As measured, Ba7Ru4O15Cl2 (R-3m) has a volume of 17.79 Å³/atom (diffraction). With r²SCAN, we obtain for Ba₇Ru₄O₁₅Cl₂ (R-3m) a volume per atom of 18.0 A^3/atom.
Calculations on the strontium lanthanum indium arsenide SrLaIn₂As₃ (P3m1) with r²SCAN yield a volume per atom of 29.1 A^3/atom.